Computed values

compound	space group	system	functional	remark	result	measured
titanium niobium carbide TiNb₃C₄	Cmmm	nitrogen dissolved at low concentration	r2SCAN	-	C-site substitutional solution enthalpy of N -1.39 eV; E_sol(N_C) at the solubility limit 0.41 eV; volume change per N atom substituting for C -0.9 Å³	-
TaN	P63/mmc	(10-10) surface	r2SCAN	-	surface energy per unit area 1.5 J/m^2	-
Sr₁₅PbGe₁₆O₄₈	Fm-3m	-	r2SCANh	-	average volume per atom 11 Å3/atom	-
Li₉Ag₄ intermetallic	Fmm2	-	r2SCAN	-	E_ads(S) from r2SCAN -2.91 eV	-
CdZn2S3	C2221	(310) surface	r2SCAN	-	surface energy per unit area 0.5 J/m^2	-
hafnium tantalum nitride HfTaN₂	Pbcm	(010) slab	the study of adsorption in BEEF-vdW (on RPBE's structures)	-	BEEF-vdW ensemble uncertainty in the H adsorption energy 0.07 eV	-
ordered ZnSe₀.₈S₀.₂	I-4	-	HSE06	-	theoretical smallest valence-to-conduction band separation at the same k-point 2.64 eV; theoretical SOC-corrected band gap 2.52 eV	ZnSe0.8S0.2 (P63mc): band gap 2.84 eV (nanostructure, UV-vis absorption edge)
Co₇Ni intermetallic	Fm-3m	-	r2SCAN	-	average volume per atom 11 Å3/atom	-
FePd₂Cu intermetallic	P4/mmm	-	r2SCAN	-	bulk modulus B 173 GPa	-
MnGa₂ intermetallic	P4/mmm	-	PBEsol	-	highest magnetic moment on any atom 2.14 Bohr magnetons; saturation magnetic polarisation Js 0.00 T; absolute DOS spin polarization at EF 0.00 %; energy gain of the FM state over the most stable alternative spin configuration -21 meV per magnetic atom	-
Cu₂CdSiTeS₃	Cm	-	HSE06	-	theoretical VBM–CBM gap 1.7 eV	-
silver magnesium indium telluride AgMg₂InTe₄	I-42m	(102) slab	r2SCAN	on (102), nearest to In and Te	dissociation barrier of adsorbed H₂ (r2SCAN) 1.34 eV; kinetic barrier to dissociative adsorption of H₂ gas with the r2SCAN meta-GGA 1.248 eV; E_ads(dissociated H₂, adjacent fragments, r2SCAN) 0.52 eV; transition-state energy ETS for dissociative adsorption of H₂ (r²SCAN) 1.25 eV	-
ordered Sr₆Sn₀.₇₅Si₀.₂₅O₈	Pm-3m	-	DD-r2SCANH with spin-orbit coupling	-	theoretical VBM–CBM gap 4.8 eV	-
thulium gallium germanide Tm₂GaGe	P2₁/m	-	r2SCAN	-	ρ_calc 9.07 g/cm³; E_compound − E_competing phases -5 meV atom⁻¹; density of states at the Fermi level 0.56 per eV per atom	-
yttrium molybdenum oxide YMoO₃	Pnma	-	r2SCAN+U	-	OH* binding free energy ΔG_OH -1.10 eV; oxygen evolution overpotential η 1.69 V; ΔG(OH* → O*) 0.26 eV	-
W₃Cr intermetallic	Fm-3m	(331) slab	r2SCAN	-	work function φ 4.5 eV	-